First-principles data

Ga3Al2P3As2 [Imm2] / PBEsol / mean atomic volume 21.2 Å3/atom
Ni2GaSb [Pmn21], uniaxially strained by -1.2% along [001] / MACE-MPA-0 (machine-learned potential) / mean atomic volume 15.5 Å3/atom
Nb5N6 [P63/mcm] / PBE / mean atomic volume 11.2 Å3/atom [experiment: volume = 11.02 Å³/atom (diffraction)]
LiY6Ag [P-6m2] / SevenNet-l3i5 (machine-learned potential) / mean atomic volume 28.9 Å3/atom
Ga5AlN5P [P3m1], biaxially strained by +1.5% in the (0001) plane / PBE / mean atomic volume 13.2 Å3/atom
BaSrTi2O6 [P4/mmm], biaxially strained by -2.4% in the (100) plane / CHGNet 0.3.0 (machine-learned potential) / mean atomic volume 12.4 Å3/atom
MoMnO4 [Cmmm] / PBEsol / mean atomic volume 10.0 Å3/atom [experiment: MoMnO4 (C2/m): volume = 14.23 Å³/atom (diffraction)]
NiAl4 [C2/m], at 10 GPa / PET-OMAD-S (machine-learned potential) / mean atomic volume 13.2 Å3/atom
ordered Ge0.25Si0.75O2 [Fmm2] / r2SCAN / mean atomic volume 18.3 Å3/atom
Sb4OSe4Te [Cm] / PBE+D3(BJ) / mean atomic volume 26.4 Å3/atom
WMoN [R3m], under 6 GPa pressure / PBEsol / mean atomic volume 11.7 Å3/atom
CdZnO2 [P-4m2] / r2SCAN / mean atomic volume 13.9 Å3/atom
DyFe6Sn6 [Cmcm] / PBE / mean atomic volume 17.5 Å3/atom [experiment: DyFe6Sn6 (Cmmm): volume = 17.04 Å³/atom (diffraction)]
SnPbSi6 [P-42m] / r2SCAN / mean atomic volume 23.8 Å3/atom
PtPd2NiSi4 [Pm], under 4.5 GPa pressure / PBEsol / mean atomic volume 13.7 Å3/atom
Ba2OCl2 [Ibam] / vdW-DF-cx / mean atomic volume 28.3 Å3/atom
AlTaO4 [Cmc21] / MACE-MPA-0 (machine-learned potential) / mean atomic volume 12.2 Å3/atom [experiment: AlTaO4 (C2/m): volume = 11.73 Å³/atom (diffraction)]
Pd3Nb2Se8 [Pbam] / PET-MAD-S 1.6 (machine-learned potential) / mean atomic volume 23.7 Å3/atom
SnSiO4 [P21/c], +2.4% biaxial strain in the (001) plane / rigid-ion Morse (force field) / mean atomic volume 10.3 Å3/atom
Y2ScGaN4 [P2/m] / PET-MAD-S 1.6 (machine-learned potential) / mean atomic volume 12.6 Å3/atom
Ta [Im-3m] / EAM (force field) / mean atomic volume 18.0 Å3/atom [experiment: volume = 18.06 Å³/atom (diffraction)]
NaCl-type LaAs / r2SCAN / mean atomic volume 29.8 Å3/atom [experiment: volume = 29.09 Å³/atom (diffraction)]
MgCdZnO3 [P3m1], biaxially strained by +2% in the (11-20) plane / SevenNet-0 (machine-learned potential) / mean atomic volume 11.4 Å3/atom
ordered MoS1.5Se0.5 [P3m1] / GFN1-xTB (tight binding) (remark: doubtful: it relaxed to a cell whose proportions differ from the given one's by over 8%) / mean atomic volume 18.5 Å3/atom
ordered In0.5Ga0.5Te [P-6m2] / r2SCAN+D3(BJ)-ATM / mean atomic volume 33.4 Å3/atom
Sn4Ge2Se3Te3 [P2/m], under 2 GPa pressure / PBEsol / mean atomic volume 26.0 Å3/atom
NaMoO2 [R-3m] / PBEsol / mean atomic volume 10.2 Å3/atom
YLuCl6 [C2], uniaxially strained by -0.5% along [100] / PBE+D3(BJ) / mean atomic volume 29.4 Å3/atom
InPb [Pm-3m] / MACE-MPA-0 (machine-learned potential) / mean atomic volume 29.6 Å3/atom
PtSi [Pm-3m], under 12 GPa pressure / PBE / mean atomic volume 13.8 Å3/atom [experiment: PtSi (Pnma) at ambient pressure: volume = 14.79 Å³/atom (diffraction)]
Co4GeSi3 [P21], at 5 GPa / PBE / mean atomic volume 11.0 Å3/atom
CdSnO2 [Imma] / PBE+D3(BJ) / mean atomic volume 17.0 Å3/atom